First-principles data

With DFT (PBE), we obtain for PdFe (Pm-3m) (remark: not the ground state) a total magnetic moment per atom of 1.7 μ_B/atom. In experiments on Fe0.5Pd0.5 (alloy, Fm-3m), the saturation moment per atom is 1.604 μB. Calculations on Co₂InCu (No. 8) with DFT (PBEsol) yield a total magnetic moment per atom of 0.7 μ_B/atom. Calculations on Ca₂FeMoBi₄ (No. 115) (pressurized to 1.5 GPa) with DFT (PBEsol) yield a total magnetic moment per atom of 0.3 μ_B/atom. With DFT (PBEsol), we obtain for CoNi₂Si (No. 225) a total magnetic moment per atom of 0.3 μ_B/atom. With DFT (PBEsol), we obtain for RuCo2 (P-3m1) (on the lattice of FeCo2) (remark: doubtful) a total magnetic moment per atom of 0.7 μ_B/atom. With DFT (PBEsol), we obtain for CoPdNi₂ (No. 12) (+1% strain applied along the [100] axis) a total magnetic moment per atom of 0.9 μ_B/atom. Calculations on manganese metal (Mn) (No. 229) with DFT (PBE) yield a total magnetic moment per atom of 0.6 μ_B/atom. With PBE+U, we obtain for HfZr₂TiS₈ (No. 25) a total magnetic moment per atom of 0.0 μ_B/atom. With hybrid DFT (HSE06), we obtain for LiErSe₂ (No. 166) a total magnetic moment per atom of 0.8 μ_B/atom. Calculations on iron orthotantalate (FeTaO₄) (No. 12) with LAK yield a total magnetic moment per atom of 0.8 μ_B/atom. With DFT (PBEsol), we obtain for FeMnPtNi (No. 47) (+3% (001) biaxial strain, out-of-plane dimension fixed) a total magnetic moment per atom of 0.0 μ_B/atom. Calculations on MnCo₃PbGa₃ (No. 146) with optB88-vdW yield a total magnetic moment per atom of 0.6 μ_B/atom. Calculations on MnFe₄Co₂ (No. 42) (+0.8% equibiaxial strain in (001)) with DFT (PBE) yield a total magnetic moment per atom of 2.0 μ_B/atom. With DFT (r2SCAN), we obtain for SrRuO3 (Imma) a total magnetic moment per atom of 0.4 μ_B/atom. In experiments on SrRuO3 (orthorhombic perovskite, Pnma), the saturation moment per atom is 0.28 μB. Calculations on TiBrCl (F-43m) with DFT (PBE) yield a total magnetic moment per atom of 0.7 μ_B/atom. With PBE+U, we obtain for manganese(II) antimonate (MnSb₂O₆) (No. 150) a total magnetic moment per atom of 0.2 μ_B/atom. As measured, it has a saturation moment per atom of 0.5444 μB (trigonal chiral layered, powder, in a saturating field, 2.4 K, pulsed-field magnetisation).